Computed values

Formula, Symmetry, Case, experimental value, Functional, Remark, Result
monoclinic C6H8N2O3, "C2/c, #15", under an applied pressure of 3 GPa, -, LDA, -, calculated band gap 2.96 eV
BiF3, Fm-3m, -, -, WC, -, calculated band gap 4.07 eV
monoclinic OsRuRh8, "P2/m, #10", "(100) biaxial strain, ε = -2%", -, PBEsol, -, "energy relative to the unstrained cell 24.22 meV/atom; mean in-plane stress, positive in tension -15.13 GPa"
hexagonal SrZnSn, "P-6m2, #187", -, -, LDA, -, formation energy -0.54 eV/atom
monoclinic AsSbSeTe2, "C2, #5", under an applied pressure of 1 GPa, -, PET-MAD-S 1.6 (machine-learned potential), doubtful: it relaxed to a cell whose proportions differ from the given one's by over 8%, volume 31.8 Å³/atom
rhombohedral In3AlNAs3, "R3m, #160", -, -, SOGGA, -, density of states within about 0.2 eV of the Fermi level 0.100 states/eV per atom
C6H6O4, P21, at 4 GPa, -, optB88-vdW, -, mean electron effective mass 1.81 m_e
orthorhombic MnAg5, "Amm2, #38", -, -, HSE06, not the ground state, density of states within about 0.2 eV of the Fermi level 0.274 states/eV per atom; spin polarisation near the Fermi level -11.05 %; largest spin moment on one atom 4.545 μB
monoclinic C8H12, "C2/c, #15", under an applied pressure of 4 GPa, -, LDA, -, mean electron effective mass 1.13 m_e
Pb3CdSe4, I4/mmm, -, -, LDA, -, reflectance at 589 nm 57.40 %; refractive index at 589 nm 5.240; refractive index at 193 nm 1.135; extinction coefficient at 193 nm 1.604
monoclinic Mo4ZrSTe9, "Cm, #8", -, -, r2SCAN+rVV10, -, volume 26.0 Å³/atom
monoclinic ordered GaP0.6As0.4, "C2, #5", "(010) plane strained biaxially by -3%, remaining dimensions unchanged", "unstrained GaP0.6As0.4 (alloy, F-43m): band gap = 2.1 eV (300 K)", rSCAN, -, calculated band gap 1.52 eV
rhombohedral KBi2NbO6, "R3, #146", -, -, MACE-MPA-0 (machine-learned potential), -, bulk modulus 69 GPa
Nb5C4N, R-3m, at 2.5 GPa, -, AM05, -, density of states within about 0.2 eV of the Fermi level 0.383 states/eV per atom
trigonal BaSrAg2Sb2, "P-3m1, #164", -, -, PET-MAD-S 1.6 (machine-learned potential), -, bulk modulus 42 GPa
Nb2Mo2CN2, Imm2, -, -, HSE06, -, calculated band gap 0.00 eV